Computed values

According to SevenNet-0 (machine-learned potential), LaHfSbO6 in P312 (-0.5% biaxial strain in the (11-20) plane) has a volume of 14.6 Å³/atom. According to HSE06+D3, C10H9N3 in P-1 (at 1 GPa) has a volume of 9.3 Å³/atom. Measurements on C10H9N3 (P-1) at ambient pressure find a volume of 10.40 Å³/atom (200 K, diffraction). At the SevenNet-0 (machine-learned potential) level, ScCoZn in Imma shows a volume of 15.1 Å³/atom. At the r²SCAN+D3(BJ) level, C3H5N3O4 in Cc (at 1.5 GPa) shows a change in volume of -6.704 %. According to PET-OMAD-S (machine-learned potential), Au4In in I4/m (remark: without LO-TO splitting) has a top optical phonon of 132 cm-1. According to EAM (force field), Ti2Fe in I4/mmm (+0.5% biaxial strain in the (110) plane) (remark: doubtful: it relaxed to a cell whose proportions differ from the given one's by over 8%) has a volume of 15.2 Å³/atom. At the r2SCAN meta-GGA level, BaCuO2 in Cmmm shows a lattice constant a of 5.669 Å, a lattice constant b of 11.57 Å, a lattice constant c of 3.723 Å, a density of 6.334 g/cm³, a mean distance to the nearest neighbour of 2.148 Å and a shortest distance from Ba to its first shell of neighbours of 2.682 Å. According to DFT-LDA, Co2IrNi3Ga2 in P-4m2 has an elastic constant C13 of 211.0 GPa, an elastic constant C33 of 303.5 GPa, an elastic constant C44 of 129.8 GPa, a largest spin moment on one atom of 1.345 μB, a magnetocrystalline anisotropy (positive for an easy axis) of -0.067 meV/atom and a magnetocrystalline anisotropy per volume (positive for an easy axis) of -0.954 MJ/m³. At the PET-OMat-S (machine-learned potential) level, Zr6Mo in R-3 shows a volume of 21.9 Å³/atom. At the SevenNet-l3i5 (machine-learned potential) level, Ba2PtO2F2 in I4/mmm shows an energy of formation of -2.47 eV/atom. According to r2SCAN meta-GGA, PbZnTe2 in I-42d has a hole mass (harmonic mean over directions) of 0.572 m_e. At the r2SCAN meta-GGA level, CV2 in P-3m1 shows a volume of 10.8 Å³/atom. In the lab, CV2 (Pbcn) shows a volume of 10.99 Å³/atom (diffraction).